DFT results

Within LDA, beta-ZnB₄O₇ (remark: doubtful: it includes the strain energy of another functional's geometry) is found to have a formation enthalpy of -2.6 eV per atom.
Within PET-OMat-S (machine-learned potential), rhombohedral LaMnP₂ (lanthanum manganese phosphide) (R-3m) is found to have a compression modulus of 122 GPa.
Within PBEsol, orthorhombic Sr₂CaMgCl₈ (strontium calcium magnesium chloride) (Cmmm) is found to have a mean atomic volume of 28 Å^3/atom.
monoclinic Ag₈In₂Sb (silver indium antimonide) (C2/m) was studied in PBEsol, where its unit-cell edge length a equals 7.607 angstrom, its b lattice parameter equals 14.21 angstrom, its length of lattice vector c equals 5.023 angstrom, its ρ_calc equals 9.571 g/cm^3, its mean distance to the closest neighbouring atom equals 2.750 angstrom and its cell angle beta (conventional cell) equals 129.1 °.
hexagonal ZnNi₅ intermetallic (P-62m) was studied in MS-B86bl, where its density of electronic states g(E) within roughly 0.2 eV on either side of the Fermi level equals 1.168 states/eV per atom, its spin polarization near the Fermi level equals -64.20 % and its largest single-site spin moment (m_max) equals 0.556 μ_B.
Within r2SCAN, orthorhombic SnS (Pnma) ((001) biaxial strain, ε = -0.8%) is found to have a mean atomic volume of 25 Å^3/atom. In experiments on unstrained SnS (Pnma), the volume is 24.54 Å³/atom (diffraction).
tetragonal UCoP₂ (uranium cobalt phosphide) (P4/nmm) was studied in LDA, where its magnetic moment equals 0.3 μ_B/atom.
Within HSE06, double perovskite Sr2AlTaO6 (Fm-3m) (+1.5% biaxial strain in the (110) plane) is found to have a strong-absorption onset (α = 10 μm⁻¹) of 5.458 eV, a reflectance at 589 nm of 11.61 %, a real refractive index (589 nm) of 2.034, an extinction coefficient κ (λ = 589 nm) of 0.000, a real refractive index (193 nm) of 2.116 and an extinction coefficient κ (λ = 193 nm) of 1.571.
Hf2SSe3 (P3m1) (-1% biaxial strain in the (0001) plane) was studied in PET-OMat-S+D3(BJ) (machine-learned potential), where its energy relative to the unstrained structure equals 2.081 meV per atom and its average in-plane stress (tensile positive) equals -1.436 GPa.
Within rVV10, monoclinic C₅H₈F₄N₂O (C2/c) (remark: doubtful) is found to have a hole conductivity effective mass (directional harmonic mean) of 8.882 m_0.
Within PET-OMat-S (machine-learned potential), monoclinic MgZn₃Se₄ (magnesium zinc selenide) (Cm) is found to have a Hill-averaged shear modulus GH of 23.10 GPa, a VRH Young's modulus of 60.46 GPa, a ν_VRH of 0.308, a polycrystalline longitudinal elastic wave velocity vl of 4.281 km/s, a transverse wave speed cT in a polycrystalline solid of 2.253 km/s and a Debye temperature derived from elastic moduli of 258.4 K.
Within r2SCAN, tetragonal Ta₅Cr₄ intermetallic (I4/mmm) ((110) biaxial strain, ε∥ = -3%, ε⊥ = 0) (remark: doubtful) is found to have an energy relative to the unstrained structure of 46.14 meV per atom.
Within HSE06, Hf2FeIr3 (Cmmm) (+0.75% uniaxial strain along [001]) is found to have a magnetic moment of 0.5 μ_B/atom.
triclinic C₄H₈N₁₀O₈ (P-1) was studied in LDA, where its mean atomic volume equals 9 Å^3/atom. As measured, it has a volume of 9.79 Å³/atom (296 K, diffraction).
Within PET-MAD-S 1.6+D3(BJ) (machine-learned potential), trigonal Sn₃Zr₂SSe₉ (P3m1) (-1.5% [11-20] uniaxial strain) is found to have an energy relative to the unstrained structure of 1.836 meV per atom and a uniaxial tensile stress (negative in compression) of -1.555 GPa.
chalcopyrite AgGaTe₂ was studied in LDA (remark: doubtful: the gap is so narrow that the bands may be crossed or inverted), where its theoretical smallest valence-to-conduction band gap at the same k-point equals 0.133 eV. Experiment gives it a band gap of 1.32 eV.
Within r²SCAN+rVV10, orthorhombic V₂SSe₃ (Pmm2) is found to have a mean atomic volume of 20 Å^3/atom.
Within PET-OMAD-S (machine-learned potential), orthorhombic MoIr₂Co intermetallic (Cmcm) ((001) biaxial strain, ε = +1.5%) is found to have a mean atomic volume of 14 Å^3/atom.
Within HSE06, trigonal CoNi₄Ru₂Si₄ (cobalt nickel ruthenium silicide) (P3m1) (constrained to the CoNi₄Ru₂Ge₄ lattice) is found to have a theoretical bandgap of 0.0 eV.
rhombohedral AgGaS₂ (silver gallium sulfide) (R3m) (constrained to the AgAlS₂ lattice) was studied in r2SCAN, where its CBM effective mass equals 0.30 m_0.
HfTi3N2 (P4mm) (+2.25% uniaxial strain along [001]) was studied in r2SCAN, where its density of electronic states g(E) within roughly 0.2 eV on either side of the Fermi level equals 0.451 states/eV per atom, its energy relative to the unstrained structure equals 4.493 meV per atom and its uniaxial tensile stress (negative in compression) equals 4.760 GPa.
Within M06-SX, monoclinic PbMg₂Se₃ (lead magnesium selenide) (P2₁/m) is found to have a theoretical smallest valence-to-conduction band gap at the same k-point of 2.519 eV.
monoclinic Ag₄Au₅Mn intermetallic (P2/m) was studied in r2SCAN (remark: not the ground state), where its magnetic moment equals 0.4 μ_B/atom.
Within PBEsol+DMFT, rhombohedral Sb₄MnSe₈ (R-3m) ((0001) biaxial strain, ε = +0.8%) is found to have a max. long-lived d moment (PM state) of 4.079 μ_B and a maximum short-time (τ = 0) d-shell moment of 4.166 μ_B.